Compound & Space group & measured & Functional & Remark & Result \\
\hline
orthorhombic IrMoNb2O8 & Imm2 & - & sX-LDA & - & net magnetization 0.08 μB/atom \\
orthorhombic FeLaO3 & Imma & FeLaO3 (Pnma): formation enthalpy -1374 kJ/mol (298 K) & HSE & doubtful: it includes the strain energy of another functional's geometry & E_f -2.68 eV atom⁻¹ \\